{"formula": "ZrGeSiO6", "sg": "P2", "xc": "SevenNet-l3i5 (machine-learned potential)", "volume [Å³/atom]": 18.7}
{"formula": "Cd2SSe", "sg": "R3m", "case": "+0.5% biaxial strain in the (0001) plane", "xc": "Stillinger-Weber (force field)", "volume [Å³/atom]": 26.4}
{"formula": "SiSn", "sg": "Cm, monoclinic", "xc": "PET-OMAD-S (machine-learned potential)", "volume [Å³/atom]": 26.6}
{"formula": "germanium-IV", "xc": "GFN1-xTB (tight binding)", "volume [Å³/atom]": 22.6, "lab value": "Ge (Fd-3m): volume = 22.64 Å³/atom (298 K, diffraction)"}